First-principles data

crystal	symmetry	case	theory	result	expt.
wurtzite boron phosphide	-	-	DFT-LDA	cell volume per atom 11 Å³ per atom	BP (F-43m): volume 11.68 Å³/atom (diffraction)
FeS2	Pnnm	on the lattice of FeSe2	DFT (PBEsol)	bulk modulus 53 GPa	unstrained FeS2 (marcasite, Pnnm): bulk modulus 146.5 GPa (298 K, DAC XRD compression)
HfZr3O8	P-4m2, #115	-2.4% strain along the [001] axis, no transverse cell relaxation	HSE06@PBE	computed min. direct gap 6.083 eV	-
cinnabar (mercury sulfide)	-	under biaxial strain of -2% in the (0001) plane	GW (G₀W₀@PBE)	computed min. direct gap 1.789 eV	unstrained HgS (P3121): band gap 2.1 eV (red form)
LiBi2NbO6	Pm, #6	under biaxial strain of +1% in the (010) plane	DFT (PBEsol)	cell volume per atom 16 Å³ per atom	-
Ga4PAs3	P3m1	-	DFT (PBE)	computed min. direct gap 0.387 eV	Ga4PAs3 (alloy, F-43m): band gap 1.72 eV (film, photoluminescence)
B7N4P3	R3m, #160	biaxially strained by +1.5% in the (0001) plane, cell otherwise fixed	PET-MAD-S 1.6 (machine-learned potential)	strain energy per atom 6.245 meV/atom; half-trace of the in-plane stress tensor (compression negative) 7.750 GPa	-
Mg3HgSTe3	Pmm2, #25	-	B3LYP	computed E_g 2.3 eV	-